compound & symmetry & case & experimental value & theory & remark & result \\
\hline
beta-silicon nitride & P6$_3$/m & (10$\bar{1}$0) in-plane biaxial strain of +1% & unstrained Si3N4 (c (cubic), Fd-3m): band gap = 4.8 eV & GGA-PBE & - & calculated E$_g$^dir 4.142 eV \\
Li3Pb & Fm-3m & - & - & GGA-PBEsol & - & wavenumber of the lowest-lying optical phonon at the Brillouin zone centre (negative if imaginary) 200.6 1/cm \\
Ni4AgCuSn2 & R-3m & -1.5% biaxial strain in the (10-10) plane & - & GGA-PBEsol & - & density of states N(E) averaged over approximately E$_F$ ± 0.2 eV 0.600 states/eV per atom \\
Ga$_2$Mn$_3$Lu$_3$Si & P$\bar{6}$ & (0001) in-plane biaxial strain of -1% & - & PET-OMat-S (machine-learned potential) & - & elastic strain energy 1.080 meV per atom; direction-averaged in-plane stress σ$_{ip}$ (positive for tension) -0.933 GPa \\
Ni$_4$PtSi$_{10}$ & Immm & - & - & GGA-PBE & - & D$_{calc}$ 5.595 g/cm^3; ⟨d$_{NN}$⟩ 2.370 Å; lattice constant a 3.891 Å; cell length b 5.576 Å; length of lattice vector c 19.44 Å; mean bond length between the Pt site and its 8 nearest neighbours 2.494 Å \\
CoSi (cobalt monosilicide) & F$\bar{4}$3m & - & - & DFT-LDA & doubtful: it includes the strain energy of another functional's geometry & energy relative to the P213 phase 1113 meV per atom \\
MgSiN$_2$ (magnesium silicon nitride) & P$\bar{6}$m2 & - & MgSiN2 (Pna21): smallest direct gap = 6.35 eV (film, optical transmittance) & HSE06 hybrid DFT & - & calculated E$_g$^dir 1.947 eV \\
ordered Na$_{0.5}$Li$_{0.5}$MgF$_3$ & Amm2 & - & - & HSE06@PBE & - & calculated E$_g$^dir 9.434 eV \\
Zn$_5$V$_4$ & I4/mmm & (001) in-plane biaxial strain of +0.8% & unstrained Zn5V4 (I4/mmm): volume = 14.22 Å³/atom (diffraction) & DFT-LDA & - & average volume per atom 12.8 Å3/atom \\
Sn3GeO8 & C2/m & - & - & HSE06@PBE & - & calculated E$_g$^dir 2.314 eV \\
Zn$_3$GeSSe$_2$Te & Pm & - & - & PET-OMAD-S (machine-learned potential) & - & isotropic shear modulus μ (Hill approximation) 26.47 GPa; Young's modulus E in the Hill approximation 67.62 GPa; ν$_{VRH}$ 0.277; polycrystalline longitudinal sound velocity 4.024 km s⁻¹; polycrystalline shear wave velocity 2.234 km s⁻¹; θ$_D$ from elastic constants 260.7 K \\
Hf4Sn2CN & P-3m1 & - & - & PET-OMat-S (machine-learned potential) & - & wavenumber of the lowest-lying optical phonon at the Brillouin zone centre (negative if imaginary) 52.64 1/cm \\